Calculated properties

Q: What does HSE06 hybrid DFT give for the (023) facet of α-PbO2-type stannic oxide (Pbcn) (outermost layer SnO2, subsurface SnO2, from the bulk band edges)?
A: The ionization potential (IP) is 8.43 eV.
When SnO2 (rutile, P42/mnm) is measured, the ionisation energy is 8.5 eV.

Q: What does HSE06 hybrid DFT give for the (100) facet of C5A3 (C5A3) (outermost layer 2 O, subsurface CaAl, from the bulk band edges)?
A: The ionization potential (IP) is 6.22 eV.

Task: estimate the r2SCAN meta-GGA result for the (0001) facet of Sr5(AsO4)3F (P63/m) (outermost layer half a layer of Sr, subsurface 3 O, from the bulk band edges).
Answer: ionization potential (IP) 6.17 eV

Q: What does r2SCAN meta-GGA give for the (111) facet of Hf3SiO8 (P-43m) (outermost layer 3 O, subsurface O and Hf3Si, from the bulk band edges)?
A: The ionization potential (IP) is 8.28 eV.